Calculated properties

| Compound | Space group | System | Theory | Remark | Result | observed |
|---|---|---|---|---|---|---|
| InPbSe | R-3m, No. 166 | - | DFT-LDA | doubtful: it relaxed to a cell whose proportions differ from the given one's by over 8% | bulk modulus 34 GPa | - |
| ordered Ge0.1Si0.9 | I-4, No. 82 | in the SnSi9 lattice | r2SCAN meta-GGA | doubtful | mean electron effective mass 0.27 m_e | - |
| ordered MgTe0.25Se0.75 | P-43m, No. 215 | - | GGA-PBE | - | volume 29 Å³/atom | - |
| Ga5B2N7 | R3m, No. 160 | - | GFN1-xTB (tight binding) | without LO-TO splitting | highest zone-center phonon frequency 1017 cm-1 | - |
| rock salt CsBr | Fm-3m, No. 225 | - | DFT-LDA | doubtful | hole mass (harmonic mean over directions) 1.342 m_e | - |
| rock-salt BaSe | Fm-3m | +0.75% biaxial strain in the (001) plane | PET-OMAD-S (machine-learned potential) | - | energy relative to the unstrained cell 1.185 meV/atom; mean in-plane stress, positive in tension 0.698 GPa | - |
| NbSi3C2Ge2 | P3m1 | - | GGA-PBE | - | density 4.965 g/cm³; mean distance to the nearest neighbour 2.129 Å; lattice constant a 3.107 Å; lattice constant c 13.86 Å; mean distance from the Nb site to its 10 nearest neighbours 2.937 Å | - |
| Co2FeCd | Fm-3m, No. 225 | in the Co2FeAl lattice | GGA-PBE | - | net magnetic moment 1.2 μB/atom | - |
| rock-salt PbTe | Fm-3m | - | RPBE | - | computed band gap 1.0 eV | band gap 0.19 eV (rock salt, 4 K, earlier experiment) |
| AuScAg2 | Fm-3m | - | PET-MAD-S 1.6 (machine-learned potential) | - | volume 18 Å³/atom | - |
| zinc blende AlP | F-43m, No. 216 | - | GGA-PBE | - | mean electronic relative permittivity 8.118; long-wavelength refractive index (mean over directions) 2.849; birefringence (extraordinary less ordinary index) 0.000 | electronic permittivity 7.5 (zinc-blende), refractive index 3 (zincblende, 298 K) |
| TiIr2NiSi4 | Pm, No. 6 | - | r2SCAN meta-GGA | - | computed band gap 0.0 eV | - |